Calculated properties

DFT-r2SCAN predicts that TiLi2TeO6 [Pnn2, no. 34] has a V/N of 10.4 Å3/atom.

HSE06+D3 predicts that Bi2TlO2Cl5 [C2/m, no. 12] has a V/N of 22.2 Å3/atom.

r²SCAN+rVV10 predicts that Mo2SrN3 [C2/m, no. 12] has a V/N of 12.5 Å3/atom.

r²SCAN+rVV10 predicts that Th2Ge2Te [I4/mmm, no. 139] has a V/N of 26.6 Å3/atom.

DFT-PBE predicts that Zn2Ir3La [P6/mmm, no. 191] has a V/N of 17.8 Å3/atom.

r²SCAN+rVV10 predicts that α-SnS has a V/N of 24.6 Å3/atom. Experimentally, it has a volume of 24.31 Å³/atom (diffraction).

DFT-r2SCAN gives SmPaO4 [P4/mmm] a V/N of 13.3 Å3/atom.

DFT-r2SCAN gives SrLi2O2 [Pnma, no. 62] a V/N of 11.0 Å3/atom.

DFT-r2SCAN predicts that AgBaAs [P-6m2, no. 187] has a V/N of 28.0 Å3/atom. In the lab, AgBaAs (P63/mmc) shows a volume of 27.32 Å³/atom (diffraction).

DFT-r2SCAN gives InMgLiF6 [P312, no. 149] a V/N of 11.8 Å3/atom.

DFT-r2SCAN predicts that rhombohedral PbCsF3 has a V/N of 22.1 Å3/atom. As measured, PbCsF3 (R3c) has a volume of 21.84 Å³/atom (diffraction).

r²SCAN+rVV10 predicts that CuCsO [I4/mmm, no. 139] has a V/N of 23.7 Å3/atom. Experiment gives CuCsO (Ama2) a volume of 25.60 Å³/atom (diffraction).